DFT results

| formula | symmetry | experimental value | theory | formation energy [eV per atom] |
|---|---|---|---|---|
| PrAl2Si2 | P-3m1, #164 | - | DFT-r2SCAN | -0.43 |
| BaCu2Ga3 | Cmcm, #63 | - | DFT-r2SCAN | -0.37 |
| Mg2CdSe3 | P63mc, #186 | - | r2SCAN+rVV10 | -1.21 |
| Re2B3 | P63/mmc, #194 | - | DFT-r2SCAN | -0.41 |
| Zr4Sb2O11 | C2/c, #15 | - | DFT-r2SCAN | -2.95 |
| Ag7AsS6 | P213, #198 | formation enthalpy = -0.149 eV per atom (by electromotive force measurements) | DFT-r2SCAN | -0.15 |
| CaIrSi3 | I4mm | - | DFT-r2SCAN | -0.67 |
| Mg3NiO4 | R-3m | - | r2SCAN+U | -2.60 |
| G-phase Ta6Co16Ge7 | - | - | DFT-r2SCAN | -0.21 |
| HfCuGe2 | P4/nmm, #129 | - | DFT-r2SCAN | -0.41 |
| Na2ZnSiS4 | I-4 | - | DFT-r2SCAN | -1.13 |
| Ti2Ni2Sn | P42/mnm | - | DFT-r2SCAN | -0.50 |
| ordered Ba3Ge0.125Si0.875O5 | I-4m2, #119 | - | r2SCAN0 | -3.14 |
| La2Al2Sn | Cmcm, #63 | - | DFT-r2SCAN | -0.69 |
| KPd2 | Fd-3m, #227 | - | DFT-r2SCAN | -0.05 |
| Sr4Ta2O9 | P-3c1, #165 | - | r2SCAN+rVV10 | -3.28 |
| RhSn7W8O32 | C2 | - | DFT-r2SCAN | -1.95 |
| CsGaTe2 | I-42d, #122 | - | r2SCAN+rVV10 | -0.83 |
| PbZn16Ge8Si7N32 | P1 | - | r2SCANh | -0.57 |
| TlTmS2 | R-3m | - | r2SCAN+rVV10 | -1.74 |
| ZnMo2Re2S8 | Imm2, #44 | - | r2SCAN+rVV10 | -0.85 |
| CdInAsS | R3m, #160 | - | HSE06+D3 | -0.49 |
| Ca4TiN4 | P-1, #2 | - | r2SCAN+rVV10 | -1.41 |
| Cr5S8 | C2/m, #12 | - | DFT-r2SCAN | -0.97 |